rock-salt indium antimonide (space group No. 225), non-spin-polarized by r²SCAN+rVV10 => cell volume per atom 27.7 Å³ per atom; vs lab value: InSb (F-43m): volume = 34.12 Å³/atom (diffraction)
AlWO₅ (space group No. 7) by HSE06+D3 => theoretical E_g (direct) 1.81 eV, mass per unit volume 6.15 g/cc